{"compound": "CsO3Cl", "space_group": "Pmn21", "system": "+4.5% biaxial strain in the (100) plane", "method": "LDA", "electron effective mass m* [m_e]": 1.36}
{"compound": "Cr5Te8", "space_group": "C2/m", "system": "-1% (001) biaxial strain", "method": "LDA", "remark": "doubtful", "density of states within about 0.4 eV of the Fermi energy [states/eV per atom]": 0.488}
{"compound": "Ca2TiSnO6", "space_group": "Pmm2", "method": "PBE", "crystal density [g/cm^3]": 4.354, "mean nearest-neighbour (NN) spacing [Å]": 2.026, "unit-cell edge length a [Å]": 3.952, "lattice parameter b [Å]": 7.863, "cell length c [Å]": 4.207, "average Ca-site bond length (12 nearest neighbors) [Å]": 2.859}
{"compound": "AgGaOS", "space_group": "Pmm2", "system": "under biaxial strain of -3.6% in the (010) plane, other dimensions fixed", "method": "PBEsol", "density of states within about 0.2 eV of the Fermi energy [states/eV per atom]": 0.113, "energy relative to the unstrained structure [meV atom⁻¹]": 33.24, "average in-plane stress (tensile positive) [GPa]": -9.207}
{"compound": "HfWO5", "space_group": "Pmn2_1", "system": "-1% (010) biaxial strain", "method": "PBE", "energy relative to the unstrained structure [meV atom⁻¹]": 3.916, "average in-plane stress (tensile positive) [GPa]": -4.112}
{"compound": "Rb2S3", "space_group": "Cmc21", "system": "-1% biaxial strain in the (100) plane", "method": "HSE06@PBE", "computed E_g^dir [eV]": 2.360}
{"compound": "ZrTiO4", "space_group": "Cmmm", "system": "+4.5% shear strain between [100] and [010]", "method": "PET-OMAD-S (machine-learned potential)", "energy relative to the unstrained structure [meV atom⁻¹]": 2.861, "tangential stress [GPa]": 1.818}
{"compound": "InAlAsSb", "space_group": "Pmm2", "system": "+1.2% (001) biaxial strain", "method": "PET-MAD-S 1.6 (machine-learned potential)", "energy relative to the unstrained structure [meV atom⁻¹]": 1.874, "average in-plane stress (tensile positive) [GPa]": 0.865}
{"compound": "zinc-blende GeC", "system": "+2% (001) biaxial strain", "method": "LDA", "mean high-frequency relative permittivity": 8.110, "static refractive index n(0) averaged over directions": 2.848, "double refraction (n_e − n_o)": -0.054}
{"compound": "SnGeS2Se2", "space_group": "Pm", "system": "+0.8% axial strain in the [001] direction", "method": "PBE+D3(BJ)", "volume [Å³/atom]": 22.5}
{"compound": "La3ReO8", "space_group": "Cmcm", "system": "-0.5% uniaxial strain along [100]", "method": "MACE-MPA-0+D3(BJ) (machine-learned potential)", "volume [Å³/atom]": 14.1, "experiment": "unstrained La3ReO8 (P21/m): volume 13.90 Å³/atom (diffraction)"}
{"compound": "Mn3Co3Ge2", "space_group": "Amm2", "method": "PET-OMat-S (machine-learned potential)", "ΔE_f [eV/atom]": -0.08}
{"compound": "Mn3GeC", "space_group": "Pm-3m", "method": "revTPSS", "density of states within about 0.2 eV of the Fermi energy [states/eV per atom]": 0.679, "spin polarization ratio near the Fermi energy [%]": -34.08, "maximum local spin moment [μB]": 1.013}
{"compound": "SrGa2As2", "space_group": "P2_1/c", "system": "-2% (001) biaxial strain", "method": "PBEsol", "electron effective mass m* [m_e]": 0.29}
{"compound": "Ga3V3P8", "space_group": "P-6", "method": "r²SCAN+rVV10", "ΔE_f [eV/atom]": -0.08}
{"compound": "YAgO2", "space_group": "P6_3/mmc", "system": "under biaxial strain of +3.6% in the (0001) plane, other dimensions fixed", "method": "PBE", "mean nearest-neighbour (NN) spacing [Å]": 2.159, "shortest Y–neighbor distance in the first coordination shell [Å]": 2.344, "maximum distance from Y to its first-shell neighbors [Å]": 2.344}
{"compound": "filled skutterudite LaRu4As12", "space_group": "Im-3", "method": "PBE", "K_0 [GPa]": 123}
{"compound": "GeBiSbTe4", "system": "sheet, +3% biaxial strain in its plane", "method": "PBEsol", "energy relative to the unstrained structure [meV atom⁻¹]": 12.68, "mean in-plane 2D stress (positive = tensile) [N/m]": 2.947}
{"compound": "NiAs-type PtSn", "system": "+2% axial strain in the [11-20] direction", "method": "PBEsol", "Fermi-level density of states [states/eV per atom]": 0.366, "mean Fermi velocity ⟨v_F⟩ [10⁵ m/s]": 9.790, "energy relative to the unstrained structure [meV atom⁻¹]": 1.573, "uniaxial stress (tension positive) [GPa]": 1.259}
{"compound": "wurtzite CdSe", "method": "PBEsol", "elastic constant C33 [GPa]": 82.18, "elastic constant C44 [GPa]": 12.67, "Poisson's ratio (Voigt–Reuss–Hill average)": 0.370, "longitudinal acoustic velocity (polycrystalline average) [km s⁻¹]": 3.574, "transverse elastic wave velocity in the polycrystal [km s⁻¹]": 1.623, "Debye characteristic temperature from elastic data [K]": 178.8, "experiment": "C33 83.55 GPa (hexagonal, single crystal, 298 K), C44 13.4 GPa (hexagonal, single crystal, 298 K), Poisson's ratio 0.37, longitudinal speed of sound 3.63 km/s, transverse speed of sound 1.59 km/s, Debye temperature 181 K"}
{"compound": "HgZnTe2", "space_group": "P-4m2", "system": "+3% (110) biaxial strain", "method": "PET-OMat-S (machine-learned potential)", "remark": "without LO-TO splitting", "highest-frequency Γ mode without LO–TO splitting [1/cm]": 154}
{"compound": "zinc-blende AlP", "space_group": "F-43m", "method": "r2SCAN", "computed E_g^dir [eV]": 3.908, "experiment": "smallest direct gap 3.6 eV (cubic, 4.2 K, at Γ point)"}
{"compound": "Mn3Sn", "space_group": "P6_3/mmc", "system": "-0.5% (0001) biaxial strain", "method": "PBEsol", "computed VBM–CBM gap [eV]": 0.00}
{"compound": "SnGeSi2O8", "space_group": "Imm2", "system": "under 5 GPa", "method": "rigid-ion Morse (force field)", "volume [Å³/atom]": 9.4}